DFT results

With LAK, we obtain for Hf2Ti2C (P-3m1) a volume of 17.6 Å³ per atom. With MACE-MPA-0 (machine-learned potential), we obtain for CaPd$_2$Ti (P4/mmm, #123) a volume of 18.8 Å³ per atom. Calculations on HfMoV$_4$ (F$\bar{4}$3m, #216) with r2SCAN+D3(BJ)-ATM yield a volume of 14.9 Å³ per atom. Calculations on Na2YSbO4 (P2/m) with r2SCANh yield a volume of 13.9 Å³ per atom. With r2SCAN+rVV10, we obtain for B$_2$GaN$_2$Sb (P3m1, #156) a volume of 12.5 Å³ per atom. With PET-OMAD-S (machine-learned potential), we obtain for sinoite (disilicon dinitride oxide) (-4.5% isotropic strain within the (010) plane) a volume of 11.1 Å³ per atom. In the lab, unstrained Si2N2O (Cmc21) shows a volume of 11.82 Å³/atom (diffraction). Calculations on AsB$_2$Sb (P$\bar{4}$m2, #115) with DFT-LDA yield a volume of 15.2 Å³ per atom. With SevenNet-l3i5 (machine-learned potential), we obtain for FRb$_3$Se (Pm$\bar{3}$m, #221) a volume of 32.4 Å³ per atom. With PET-OMat-S (machine-learned potential), we obtain for Cu$_2$GeTe$_4$Zn (I$\bar{4}$, #82) (+0.5% isotropic strain within the (110) plane) a volume of 28.2 Å³ per atom. With DFT-LDA, we obtain for Se$_2$SnTe$_2$Ti (P3m1, #156) a volume of 25.0 Å³ per atom. With PET-OMat-S (machine-learned potential), we obtain for defect chalcopyrite CdAl2S4 (I-4) a volume of 23.3 Å³ per atom. Experiment gives CdAl2S4 (I-4) a volume of 22.82 Å³/atom (diffraction). With PET-MAD-S 1.6 (machine-learned potential), we obtain for SrAl4S7 (C2/c) (+1% uniaxial strain along [010]) a volume of 24.5 Å³ per atom. Calculations on Ba$_5$Se$_4$Te (Immm, #71) with MACE-MPA-0 (machine-learned potential) yield a volume of 38.5 Å³ per atom. Calculations on gamma-cuprous iodide (F$\bar{4}$3m, #216) (pressure: 2 GPa) with PET-OMAD-S (machine-learned potential) yield a volume of 25.5 Å³ per atom. In experiments on CuI (F-43m) at ambient pressure, the volume is 27.74 Å³/atom (diffraction). Calculations on As$_2$CRb$_2$ (C2/m, #12) with GGA-PBEsol yield a volume of 34.0 Å³ per atom. With HISS, we obtain for F$_6$FrOs (R$\bar{3}$, #148) a volume of 20.3 Å³ per atom.